| Crystal | Symmetry | Case | measured | Functional | Remark | Calculated E_g [eV] |
|---|---|---|---|---|---|---|
| Li4AgCl3Br2 | Immm, no. 71 | - | - | PBEsol | - | 2.82 |
| rhombohedral sodium metaniobate (11-20) | R3c, no. 161 | film thickness 11.0 Å | bulk NaNbO3 (orthorhombic perovskite, Pbcm): band gap 3.45 eV | BLYP | - | 2.56 |
| In4AlAs5 (1 0 0) | I-4m2, no. 119 | film thickness 8.5 Å | - | r2SCAN | - | 1.31 |
| monoclinic ZrO2 | P21/c | (010) surface, 10.5 Å film | bulk ZrO2 (P21/c): band gap 5.5 eV | HSE06@PBE | - | 3.51 |
| YSc2InN4 | I4/mmm | - | - | HSE06 | - | 1.61 |
| Mg2STe (0 1 0) | Cm, no. 8 | film thickness 8.7 Å | - | PW91 | - | 2.35 |
| BC8 elemental silicon (1 1 0) | - | hydrogen-terminated film, 14.1 Å thick | bulk Si (Ia-3): band gap 0.03 eV (far-infrared transmission) | PBE | doubtful: the gap is so narrow that the bands may be crossed or inverted | 0.03 |
| SiO2 (silicon(IV) oxide) | I-4, no. 82 | - | SiO2 (quartz, P3121): band gap 9.0 eV (approximate) | PBE0@PBE | - | 8.20 |
| Ba4HfZrSn2O12 | I4/mmm | - | - | PBE | - | 1.93 |
| HfPt2S5Te | Cm, no. 8 | - | - | r²SCAN+D3(BJ) | - | 0.00 |
| HfW3O8 | C2/m, no. 12 | - | - | LAK | - | 0.00 |
| Ga2TeSe | R3m, no. 160 | 2D slab, thickness of 2 layers | GaTe0.5Se0.5 (alloy, monoclinic, C2/m): band gap 1.8 eV (nanostructure, photoluminescence) | HSE06@PBE | - | 1.58 |
| YScInGaN4 | P2/m, no. 10 | - | - | LDA | - | 1.45 |
| costibite CoSbS | Pmn21 | (010) surface, 9.7 Å film | bulk CoSbS (pararammelsbergite type, Pbca): band gap 0.5 eV (thermal gap, from data above 600 K, resistivity vs temperature) | PBE | - | 0.00 |
| tetragonal tin monophosphide (1 1 0) | - | film thickness 5.4 Å | - | PBEsol+D3 | - | 0.00 |
| In2Ga2MgCdO8 | Pm, no. 6 | - | - | PBE0@PBE | - | 3.54 |
| Hf4Se4Te3S | P3m1, no. 156 | - | - | r2SCAN | - | 0.00 |
| As2S3 (arsenious sulfide) | P-1, no. 2 | - | As2S3 (amorphous): optical gap 2.3 eV (absorption edge, glass) | HSE06@PBE | - | 2.40 |
| chalcopyrite copper aluminum selenide | - | - | band gap 2.7 eV (chalcopyrite, direct) | PBE+D3(BJ) | - | 0.99 |
| NaNO2 | Imm2 | (110) surface, 9.1 Å film | bulk NaNO2 (Imm2): optical gap 3.22 eV (77 K, optical absorption onset) | HSE06@PBE | - | 4.47 |
| Ge2BiSbTe5 | Cm | - | - | HSE06 | - | 0.21 |
| HfSiO4 | Cmmm | - | HfSiO4 (amorphous): band gap 6.0 eV | HSE06@PBE | - | 3.66 |
| AlB2-type tantalum diboride (11-20) | - | film thickness 9.3 Å | bulk TaB2 (P6/mmm): band gap 0 eV (metallic, no gap) | rSCAN | - | 0.00 |
| Na3LiAgCl3Br2 | Imm2, no. 44 | - | - | PBEsol | - | 2.67 |
| Bi2SSe2 | R-3m | sheet, 2 layers | - | HSE06 | - | 0.95 |
| zinc-blende ZnSe (1 1 0) | - | film thickness 10.1 Å | bulk ZnSe (zincblende, F-43m): band gap 2.67 eV | PBE | - | 1.73 |
| AlBN2 | Amm2, no. 38 | - | - | rVV10 | - | 2.88 |
| CuPt-ordered In2AsSb | R3m | (11-20) surface, 9.1 Å film | InAs0.50Sb0.50 (alloy, zinc blende, F-43m): band gap 0.11 eV (film, 5 K, magneto-infrared transmission) | PBE | - | 0.66 |
| Ru3Ag | P4/mmm | (110) surface, 7.6 Å film | - | PBEsol | - | 0.00 |
| PtNiGeSi | Pmn21 | (100) surface, 5.3 Å film | - | PBE | - | 0.00 |
| CuPt-ordered InGaP2 (11-20) | - | film thickness 6.1 Å | bulk Ga0.5In0.5P (CuPt-ordered, R3m): band gap 1.85 eV (298 K, ordered alloy, smallest gap observed) | PBE0@PBE | - | 1.88 |
| NaCoO2 | Pmmn | (010) surface, 4.3 Å film | - | PBEsol | - | 0.00 |